Calculations on Al2Sc6CO [Fm-3m] with r²SCAN yield a cell length a of 8.868 Å. With r²SCAN, we obtain for Nb3ScBa4O12 [Im-3m] a cell length a of 8.220 Å. With GGA-PBEsol, we obtain for Ba2Zn2SiSn [P-6m2] a cell length a of 4.473 Å and a length of lattice vector c of 9.786 Å. Calculations on Ti substituting for Ga (site 2 of 2) in Ag2CdZn3Ga2S8 [P1] (1 in 4) with HSE yield a cell length a of 6.465 Å, a length of lattice vector b of 6.768 Å, a length of lattice vector c of 7.932 Å, an average nearest-neighbor distance at the 4-coordinate dopant site of 2.354 Å and a relative change in volume per atom of 0.731 %. Calculations on ordered Mg0.2Cd0.8Te [R3m] with r²SCAN yield a cell length a of 4.627 Å and a length of lattice vector c of 56.56 Å. With r²SCAN, we obtain for MgZn2SSe2 [Cm] a cell length a of 20.75 Å, a length of lattice vector b of 4.011 Å and a length of lattice vector c of 6.947 Å. Calculations on Pb3MgS4 [R-3m] with HSE yield a cell length a of 4.072 Å, a length of lattice vector c of 40.56 Å, a density of 6.622 g/cm³, a mean distance to the closest neighbouring atom of 2.863 Å and a shortest interatomic distance of 2.718 Å. With r²SCAN, we obtain for Li6PO5Br [F-43m] a cell length a of 8.272 Å. In the lab, it shows a = 8.297 Å (X-ray diffraction). With r²SCAN, we obtain for Sn replacing P in GaInPSb [P3m1] (sublattice concentration 1/9) a cell length a of 4.259 Å, a length of lattice vector c of 7.054 Å, an average nearest-neighbor distance at the 4-coordinate dopant site of 2.692 Å and a relative change in volume per atom of 1.781 %. With r²SCAN, we obtain for I replacing Te in PtMgTe [F-43m] (sublattice concentration 1/8) a cell length a of 6.380 Å, an average nearest-neighbor distance at the 4-coordinate dopant site of 2.875 Å and a relative change in volume per atom of 1.450 %. With r2SCAN+D3(BJ), we obtain for PtHf4Se6Te4 [P3m1] a cell length a of 3.836 Å and a length of lattice vector c of 31.48 Å. With r²SCAN, we obtain for In substituting for Al (site 1 of 3) in Ga5Al3As7Sb [Pm] (1 in 6) a cell length a of 7.055 Å, a length of lattice vector b of 4.072 Å, a length of lattice vector c of 13.49 Å, an average nearest-neighbor distance at the 4-coordinate dopant site of 2.598 Å and a relative change in volume per atom of 1.407 %. With r²SCAN, we obtain for S substituting for I in RbH2SeI [Pmma] (1 in 8) a cell length a of 10.06 Å, a length of lattice vector b of 5.357 Å, a length of lattice vector c of 6.032 Å, an average nearest-neighbor distance at the 2-coordinate dopant site of 1.373 Å and a relative change in volume per atom of -3.773 %. Calculations on USrSe2O8 [P-1] with GGA-PBEsol yield a cell length a of 5.697 Å, a length of lattice vector b of 6.775 Å and a length of lattice vector c of 11.27 Å. As measured, USrSe2O8 (P-1) has a = 5.672, b = 6.763, c = 11.262 Å (single crystal, 193 K, single-crystal X-ray diffraction, on the paper's own axes). With r²SCAN, we obtain for Cs2CoSiO4 [Cmc21] a cell length a of 5.816 Å, a length of lattice vector b of 12.48 Å and a length of lattice vector c of 8.141 Å. Measurements on Cs2CoSiO4 (Cmc21) find a = 5.825, b = 12.433, c = 8.157 Å (diffraction, on the paper's own axes). With r²SCAN, we obtain for Cr replacing Si in wurtz-stannite Cu2MgSiS4 (sublattice concentration 1/4) a cell length a of 7.555 Å, a length of lattice vector b of 6.417 Å, a length of lattice vector c of 6.178 Å, an average nearest-neighbor distance at the 4-coordinate dopant site of 2.222 Å and a relative change in volume per atom of 0.811 %.